Simulation summary

compound, space group, case, functional, result, experiment
GdNi3IrB, Cmm2, -, r2SCAN meta-GGA, net magnetic moment μ 1.1 Bohr magnetons per atom, -
Li2CaHfO4, C2/m, -, DFT (PBEsol), net magnetic moment μ 0.0 Bohr magnetons per atom, -
FeV₂O₇, "C2/c, No. 15", -, r²SCAN+U, theoretical Eg (direct) 1.07 eV, -
AgCrS₂, "R3̄m, No. 166", -, r2SCAN meta-GGA, atomic volume 19 A^3/atom, AgCrS2 (R3m): volume 18.11 Å³/atom (diffraction)
SrBeF₄, "I4₁/amd, No. 141", -, HSE06 hybrid DFT, theoretical energy band gap 9.9 eV, -
LiRhSi, "Pnma, No. 62", spin-restricted, r2SCAN meta-GGA, atomic volume 13 A^3/atom, -
Gd₄O₂N₃H, "R3m, No. 160", -, r2SCAN meta-GGA, net magnetic moment μ 0.0 Bohr magnetons per atom, -
Mn₆FeAlSi₂, "I4/m, No. 87", -, r2SCAN meta-GGA, net magnetic moment μ 0.4 Bohr magnetons per atom, -
Lu₃SbF₁₂, "P3m1, No. 156", -, r2SCAN meta-GGA, atomic volume 14 A^3/atom, -
ScNiRhGa₄, "P4/mmm, No. 123", -, r2SCAN meta-GGA, enthalpy of formation -0.6 eV per atom, -
GaTeI, "P3m1, No. 156", -, r2SCAN meta-GGA, atomic volume 36 A^3/atom, -
ZnIr₂S₄, "Fd3̄m, No. 227", -, r²SCAN+rVV10, net magnetic moment μ 0.0 Bohr magnetons per atom, -
AcRu₂Ga₂, "I4/mmm, No. 139", -, r2SCAN meta-GGA, net magnetic moment μ 0.0 Bohr magnetons per atom, -
Ta₂N₃, "P3̄m1, No. 164", -, r²SCAN+rVV10, mass density 11.37 g/cm³; formation energy with respect to competing phases 310 meV/atom; E_coh 7.24 eV per atom; DOS at EF 0.45 per eV per atom, -
NaClF₂, "C2/m, No. 12", -, r2SCAN meta-GGA, net magnetic moment μ 0.0 Bohr magnetons per atom, -
W4CrSi2B, I4/mcm, -, r2SCAN meta-GGA, mass density 13.71 g/cm³; formation energy with respect to competing phases 34 meV/atom; E_coh 6.56 eV per atom; DOS at EF 0.48 per eV per atom, -
Ta₂VO₆, "P4₂/mnm, No. 136", -, PBEsol+DMFT at 600 K, relative spectral weight of the magnetic ions at the poorer edge of that gap 8 %, -
KInSn₂S₆, "Cm, No. 8", -, r2SCAN meta-GGA, ion-clamped dielectric constant (r²SCAN) 4.78, -
Mn₂Fe, "P3̄m1, No. 164", -, r2SCAN meta-GGA, atomic volume 13 A^3/atom, -
Sc₂Zr₂NS₃, "R3m, No. 160", -, r2SCAN meta-GGA, atomic volume 16 A^3/atom, -
LaPdZn₄Ga₂, "P4/mmm, No. 123", -, r2SCAN meta-GGA, net magnetic moment μ 0.0 Bohr magnetons per atom, -
LiCrSe₂, "P6₃/mmc, No. 194", -, r2SCAN meta-GGA, largest site-resolved magnetic moment 2.95 μ_B; saturation magnetization 0.00 T; FM stabilisation energy against the most favourable competing order -1.4 meV per magnetic atom, -
Cs2KAgCl6, Fm-3m, -, r²SCAN+rVV10, net magnetic moment μ 0.0 Bohr magnetons per atom, -
Pd₂Se₃S, "P3̄m1, No. 164", -, r²SCAN+rVV10, enthalpy of formation -0.3 eV per atom, -